DFT results

compound  space group  theory  result  expt.
orthorhombic AlRhSe3 (aluminum rhodium selenide)  Pnma, No. 62  HSE  calculated smallest direct band-gap energy Eg,dir 2.17 eV; calculated Eg (with SOC) 2.09 eV  -
rhombohedral Sr3LaTa3O12 (strontium lanthanum tantalum oxide)  R3m, No. 160  HSE  calculated smallest direct band-gap energy Eg,dir 4.79 eV; calculated Eg (with SOC) 4.68 eV; calculated min. direct gap (incl. SOC) 4.68 eV  -
rhombohedral Y3InO6 (yttrium indium oxide)  R-3, No. 148  HSE  calculated smallest direct band-gap energy Eg,dir 5.37 eV; calculated Eg (with SOC) 5.19 eV  Y1.5In0.5O3 (alloy, Ia-3): band gap 4.7 eV (film, UV-vis transmission)
monoclinic RbK2TlI4 (rubidium potassium thallium iodide)  P2/m, No. 10  HSE  calculated smallest direct band-gap energy Eg,dir 4.30 eV; calculated Eg (with SOC) 3.87 eV; calculated min. direct gap (incl. SOC) 3.90 eV  -